Computed values

According to hybrid DFT (HSE06), Al2TaNbO8 (P2, monoclinic) has a calculated band gap of 4.9 eV. According to HSEsol, Ag2Zn3Tl3 (R32, rhombohedral) has a calculated band gap of 0.0 eV. According to TPSS, ordered Ga0.625Al0.375As (Amm2, orthorhombic) has a calculated band gap of 1.2 eV. According to DFT (r2SCAN), K2SeCl4I2 (I4/mmm, tetragonal) has a calculated band gap of 1.7 eV. At the evGW0@r²SCAN level, cubic perovskite lead metastannate shows a calculated band gap of 3.1 eV. Measurements on PbSnO3 (Fd-3m) find a band gap of 2.8 eV (powder, UV-vis diffuse reflectance). According to DFT (r2SCAN), nitrogen (N) (Cmcm, orthorhombic) (under an applied pressure of 1.5 GPa) has a calculated band gap of 7.4 eV. Measurements on N2 (Pa-3) find an optical gap of 8.5 eV (film, 6 K, VUV absorption). According to hybrid DFT (HSE06), La8Pt2Se2TeS3 (C2/m, monoclinic) ((100) biaxial strain, ε = -2.25%) has a calculated band gap of 0.0 eV. According to DFT-PBEsol, Sr2Ca3Ni2 (C2/m) has a calculated band gap of 0.0 eV. According to MGGAC, V3Mo5 (P4/mmm, tetragonal) has a calculated band gap of 0.0 eV. At the hybrid DFT (HSE06) level, RbMnAs (P4/nmm, tetragonal) (remark: doubtful: this method may have relaxed the cell to another structure than the given one) shows a calculated band gap of 0.0 eV. According to PBEsol0, Ga2F3 (C2/m, monoclinic) (under an applied pressure of 16 GPa) has a calculated band gap of 3.0 eV. At the evGW@r²SCAN level, Sr2LaNbO6 (C2/m, monoclinic) shows a calculated band gap of 5.4 eV. At the DFT (r2SCAN) level, IrNi7 (Fm-3m, cubic) (+1.5% uniaxial deformation along [001]) shows a calculated band gap of 0.0 eV. At the HSE06+D3 level, C4H3N3 (Pc, monoclinic) shows a calculated band gap of 5.5 eV. According to r²SCAN50, Be2HgSSe2 (Cmc21, orthorhombic) has a calculated band gap of 5.4 eV. At the hybrid DFT (HSE06) level, MgHfNi4 (F-43m, cubic) ((001) biaxial strain, ε = -3.6%) shows a calculated band gap of 0.0 eV. According to vdW-DF, Hg3Cu7 (C2/m) has a calculated band gap of 0.0 eV. According to HISS, Ir3PtNi2 (P3m1, trigonal) has a calculated band gap of 0.0 eV. At the hybrid DFT (HSE06) level, Mg2CdZn4O7 (R3m, rhombohedral) shows a calculated band gap of 2.0 eV. At the DFT (LDA) level, BaSrZnP2 (Cmc21, orthorhombic) shows a calculated band gap of 0.5 eV. At the PBEsol+DMFT level, FeAlSe3 (Cmc21, orthorhombic) shows a calculated band gap of 0.0 eV. According to DD-r²SCANH, C2H6Zn (P21/c) has a calculated band gap of 7.3 eV. At the r²SCAN+rVV10 level, wolframite-type GaTaO4 (P2/c) shows a calculated band gap of 4.1 eV. Measurements on it find a band gap of 4.61 eV (powder, diffuse reflectance). At the hybrid DFT (HSE06) level, Sr2Ag2SeTeF2 (Cm) shows a calculated band gap of 2.0 eV.